compound; symmetry; system; functional; V/N [A^3/atom]; experiment
LaYSeTe; R3m, #160; -; PET-MAD-S 1.6 (machine-learned potential); 28.9; -
α-GeTe; -; +1% biaxial strain parallel to (0001); GGA-PBEsol; 26.5; unstrained GeTe (Fm-3m): volume = 27.16 Å³/atom (diffraction)
Nb3Ru; Fm-3m, #225; pressure: 15 GPa; CHGNet 0.3.0 (machine-learned potential); 16.0; -
Au2MgSiS4; Pmn21, #31; -; vdW-DF2; 24.1; -
NbS; P-6m2, #187; -; HSE; 15.3; volume = 15.55 Å³/atom (diffraction)
Nb2CN; Amm2, #38; -; SOGGA; 11.5; -
SrBaNI; P-6m2, #187; -; PBEsol+D3(BJ); 27.3; -
gamma-MgAgSb; -; -; r²SCAN; 23.0; MgAgSb (I-4c2): volume = 22.27 Å³/atom (diffraction)
NbPt2; Immm, #71; ε_[010] = +1%, uniaxial; rMS-RPBEl; 15.6; unstrained NbPt2 (Immm): volume = 15.60 Å³/atom (diffraction)
Au2AgZn; Fm-3m; at 16 GPa; rSCAN; 15.1; -
YScOSe2; P4/nmm, #129; -; r²SCAN; 20.7; -
WSeTe; Cm, #8; -; optB88-vdW; 24.3; -
CdInGaSe2Te2; C2, #5; ε_[001] = -2.4%, uniaxial; MACE-MPA-0 (machine-learned potential); 32.3; -
RhSn2; I4/mcm; -; BEEF-vdW; 20.6; volume = 19.25 Å³/atom (diffraction)
Hg2As3P; Pc; -; GGA-PBEsol; 25.9; -
Sb4Se3; R-3m, #166; pressure: 1 GPa; rVV10; 28.9; -